Crystal  Symmetry  Case  Functional  Result  expt.
rhombohedral Cu2Th9P2O16  R-3m  temperature: 300  Boltzmann equation in r2SCAN  average lattice thermal conductivity at 300 K from the Boltzmann transport equation with r2SCAN 7.27 W/mK; lowest directional κ_L at 300 K (r2SCAN) 3.73 W/mK; κ_L,max/κ_L,min (r2SCAN, 300 K) 2.4; mean relative phonon linewidth at 300 K (r2SCAN) 1.9 %; coherence fraction κ_C/(κ_P + κ_C) at 300 K from r2SCAN BTE calculations 15 %  -
triclinic K2Li3InO4  P-1  temperature: 300  Boltzmann equation in r2SCAN  average lattice thermal conductivity at 300 K from the Boltzmann transport equation with r2SCAN 1.63 W/mK; 300 K lattice thermal conductivity (LTC) in the lowest-κ direction from r2SCAN Boltzmann transport calculations 1.19 W/mK; r2SCAN Boltzmann-transport lattice thermal conductivity anisotropy (highest/lowest direction) at 300 K 1.67; mean relative phonon linewidth at 300 K (r2SCAN) 5.1 %; r2SCAN coherence fraction κ_C/(κ_P + κ_C) at 300 K 27 %  -
vaterite-type samarium borate  C2/c  temperature: 300  Boltzmann equation in r2SCAN  average lattice thermal conductivity at 300 K from the Boltzmann transport equation with r2SCAN 7.93 W/mK; lowest directional κ_L at 300 K (r2SCAN) 7.29 W/mK; κ_L,max/κ_L,min (r2SCAN, 300 K) 1.2; mean relative phonon linewidth at 300 K (r2SCAN) 1.6 %; coherence fraction κ_C/(κ_P + κ_C) at 300 K from r2SCAN BTE calculations 4 %  -
tetragonal Li2BeSiO4 (lithium beryllium silicate)  I-42m  temperature: 300  Boltzmann equation in r2SCAN  average lattice thermal conductivity at 300 K from the Boltzmann transport equation with r2SCAN 54.94 W/mK; lowest directional κ_L at 300 K (r2SCAN) 29.06 W/mK; κ_L,max/κ_L,min (r2SCAN, 300 K) 2.3; mean relative phonon linewidth at 300 K (r2SCAN) 0.5 %; coherence fraction κ_C/(κ_P + κ_C) at 300 K from r2SCAN BTE calculations 1 %  -
hexagonal Sm2OTeF2  P6_3/m  temperature: 300  Boltzmann equation in r2SCAN  average lattice thermal conductivity at 300 K from the Boltzmann transport equation with r2SCAN 2.09 W/mK; lowest directional κ_L at 300 K (r2SCAN) 1.50 W/mK; κ_L,max/κ_L,min (r2SCAN, 300 K) 2.2; mean relative phonon linewidth at 300 K (r2SCAN) 2.7 %; coherence fraction κ_C/(κ_P + κ_C) at 300 K from r2SCAN BTE calculations 16 %  -
NbO2  P21/c  temperature: 300  Boltzmann equation in r2SCAN  average lattice thermal conductivity at 300 K from the Boltzmann transport equation with r2SCAN 9.18 W/mK  NbO2 (I41/a): thermal conductivity 3 W/(m K) (film, 68 nm, in the basal plane, 295 K, time-domain thermoreflectance)
monoclinic Tl2Cu2ZrSe4  C2/m  temperature: 300  Boltzmann equation in r2SCAN  average lattice thermal conductivity at 300 K from the Boltzmann transport equation with r2SCAN 0.68 W/mK  -
orthorhombic TlCuHfS3  Cmcm  -  Boltzmann equation in r2SCAN  average lattice thermal conductivity at 300 K from the Boltzmann transport equation with r2SCAN 1.57 W/mK  -
orthorhombic SrGeOSe2  P2_12_12_1  -  Boltzmann equation in r2SCAN  average lattice thermal conductivity at 300 K from the Boltzmann transport equation with r2SCAN 1.06 W/mK  -
Tb4O3Cl6  P-31m  temperature: 300  Boltzmann equation in r2SCAN+rVV10  average lattice thermal conductivity at 300 K from the Boltzmann transport equation with r2SCAN 3.62 W/mK; 300 K lattice thermal conductivity (LTC) in the lowest-κ direction from r2SCAN Boltzmann transport calculations 0.37 W/mK; lattice thermal conductivity anisotropy κ_max/κ_min at 300 K (dispersion-corrected r2SCAN) 14.0; mean relative phonon linewidth at 300 K (dispersion-corrected r2SCAN) 2.6 %; coherence fraction κ_C/(κ_P + κ_C) at 300 K from r2SCAN BTE calculations 10 %  -
hexagonal La2CuPaO6  P6_3/mmc  temperature: 300  Boltzmann equation in r2SCAN  average lattice thermal conductivity at 300 K from the Boltzmann transport equation with r2SCAN 7.78 W/mK  -
monoclinic LiSi2P5  C2/m  temperature: 300  Boltzmann equation in r2SCAN+rVV10  average lattice thermal conductivity at 300 K from the Boltzmann transport equation with r2SCAN 13.96 W/mK  -
TlLa2CuSe4  Cmcm  temperature: 300  Boltzmann equation in r2SCAN+rVV10  average lattice thermal conductivity at 300 K from the Boltzmann transport equation with r2SCAN 0.58 W/mK  -
Y2MgCBr4  P-3m1  temperature: 300  Boltzmann equation in r2SCAN+rVV10  average lattice thermal conductivity at 300 K from the Boltzmann transport equation with r2SCAN 5.43 W/mK; 300 K lattice thermal conductivity (LTC) in the lowest-κ direction from r2SCAN Boltzmann transport calculations 0.58 W/mK; r2SCAN Boltzmann-transport lattice thermal conductivity anisotropy (highest/lowest direction) at 300 K 13.43; mean phonon Γ/ω at 300 K (r2SCAN BTE) 2.0 %; coherence fraction κ_C/(κ_P + κ_C) at 300 K from r2SCAN BTE calculations 2 %  -
Cs2Ge2Se5  C2/c  temperature: 300  Boltzmann equation in r2SCAN+rVV10  average lattice thermal conductivity at 300 K from the Boltzmann transport equation with r2SCAN 0.27 W/mK; 300 K lattice thermal conductivity (LTC) in the lowest-κ direction from r2SCAN Boltzmann transport calculations 0.21 W/mK; r2SCAN Boltzmann-transport lattice thermal conductivity anisotropy (highest/lowest direction) at 300 K 1.62; mean relative phonon linewidth at 300 K (dispersion-corrected r2SCAN) 4.1 %; wave-like tunneling fraction of the lattice thermal conductivity at 300 K from r2SCAN with van der Waals corrections 47 %  -
orthorhombic KBeB3N4  Pmm2  temperature: 300  Boltzmann equation in r2SCAN  average lattice thermal conductivity at 300 K from the Boltzmann transport equation with r2SCAN 20.99 W/mK; lowest directional κ_L at 300 K (r2SCAN) 2.38 W/mK; κ_L,max/κ_L,min (r2SCAN, 300 K) 12.9; mean relative phonon linewidth at 300 K (r2SCAN) 3.9 %; coherence fraction κ_C/(κ_P + κ_C) at 300 K from r2SCAN BTE calculations 1 %  -